Computed values

| compound | symmetry | experiment | theory | remark | bulk modulus B0 [GPa] |
|---|---|---|---|---|---|
| Ti2Au2AlTl | P-4m2 | - | HSE | - | 124 |
| MgZn3Se3Te | P3m1 | - | PET-OMAD-S+D3(BJ) (machine-learned potential) | - | 58 |
| arsenic trisulfide (As2S3) | P21/m | As2S3 (monoclinic alpha (orpiment), P21/c): bulk modulus = 13.3 GPa (300 K, high-pressure powder XRD) | SOGGA | - | 27 |
| Ti3ZrIn2C2 | P-3m1 | - | PET-OMAD-S (machine-learned potential) | - | 122 |
| KB2SbO6 | R-3 | - | optB88-vdW | - | 68 |
| RuBi2O6 | C2/m | - | SevenNet-0 (machine-learned potential) | - | 80 |
| Co3Ag3Cu | Cm | - | EAM (force field) | - | 137 |
| LuCuO2 | R-3m | - | MACE-MPA-0 (machine-learned potential) | - | 130 |
| ZrNi3Ge2Si2 | Pm | - | GGA-PBEsol | - | 138 |
| SrNiCuSi | R3m | - | SevenNet-l3i5 (machine-learned potential) | - | 64 |
| Rb2ZnH4 | I4/mmm | - | GGA-PBEsol | - | 20 |
| Sb8SeS5Te6 | Pm | - | PET-OMat-S+D3(BJ) (machine-learned potential) | - | 29 |
| Sc5Zn4Al | P4/mmm | - | PET-MAD-S 1.6 (machine-learned potential) | - | 72 |
| InSnBi | Cm | - | PET-OMat-S (machine-learned potential) | - | 23 |
| Be4FePb | F-43m | - | BEEF-vdW | - | 118 |
| HgCdTe2 | P63mc | - | GGA-PBEsol | - | 41 |
| TaNb2N3 | R32 | - | PET-MAD-S 1.6 (machine-learned potential) | - | 260 |
| Mn2Fe3Pd2Ni3 | P4/mmm | - | PET-OMat-S (machine-learned potential) | - | 166 |
| Sc5Al3 | I4/mcm | - | PET-OMat-S (machine-learned potential) | - | 65 |
| CaHfN2O8 | P-3 | - | GGA-PBEsol | - | 63 |
| TiCr2Ag9 | P4/mmm | - | GGA-PBEsol | - | 113 |
| BaSrFeSbO6 | F-43m | - | SevenNet-0 (machine-learned potential) | - | 142 |
| Ta4SnC2Se | P-6m2 | - | SevenNet-0 (machine-learned potential) | - | 168 |
| MgMn2GeO6 | R3 | - | MACE-MPA-0 (machine-learned potential) | not the ground state | 161 |
| SrMnCl4 | P2/m | - | rev-vdW-DF2 | - | 19 |
| Cu2InAlO4 | P2/m | - | GGA-PBEsol | - | 155 |
| K4ThO4 | C2/m | - | SevenNet-l3i5+D3(BJ) (machine-learned potential) | - | 35 |
| Tl2SnF6 | Fm-3m | - | GGA-PBEsol | - | 21 |
| SnSb3 | R-3m | - | GGA-PBEsol | - | 40 |
| VMnIr2 | P4/mmm | - | MACE-MPA-0 (machine-learned potential) | - | 238 |
| CsGeBiBr6 | P312 | - | r²SCAN | - | 12 |
| V2IrCo | R-3m | - | r²SCAN | not the ground state; doubtful | 222 |